DFT results

At the MACE-MPA-0 (machine-learned potential) level, TiNbV4 [F-43m, no. 216] (remark: without LO-TO splitting) shows a highest Γ-point phonon frequency of 177 cm-1. At the hybrid DFT (HSE06) level, TiPd2 [I4/mmm, no. 139] (+2% uniaxial strain along [100]) (remark: without LO-TO splitting) shows a highest Γ-point phonon frequency of 215 cm-1. At the DFT (PBEsol) level, ordered Ru2Ge0.5Si0.5 [P4/mmm, no. 123] (remark: without LO-TO splitting) shows a highest Γ-point phonon frequency of 402 cm-1. At the PET-MAD-S 1.6 (machine-learned potential) level, Ti3SiN2 [P6_3/mmc, no. 194] (remark: without LO-TO splitting) shows a highest Γ-point phonon frequency of 560 cm-1. According to DFT (PBEsol), CaTlSbBr2F4 [C2, no. 5] (remark: without LO-TO splitting) has a highest Γ-point phonon frequency of 388 cm-1. At the DFT (PBEsol) level, Ca2RhCuGa [Imm2, no. 44] (at 1 GPa) (remark: without LO-TO splitting) shows a highest Γ-point phonon frequency of 238 cm-1. According to r2SCAN+D3(BJ), ordered MoS0.5SeTe0.5 [Pm, no. 6] (-2% biaxial strain in the (001) plane) (remark: without LO-TO splitting) has a highest Γ-point phonon frequency of 412 cm-1. At the r2SCAN+D3(BJ) level, 3R-MoSe2 (+1.5% uniaxial strain along [1-100], other dimensions held) (remark: without LO-TO splitting) shows a highest Γ-point phonon frequency of 351 cm-1. In experiments on MoSe2 (2H, P63/mmc), the highest zone-centre phonon is 353 cm⁻¹ (few layers, film, 2 layers, 300 K, confocal Raman).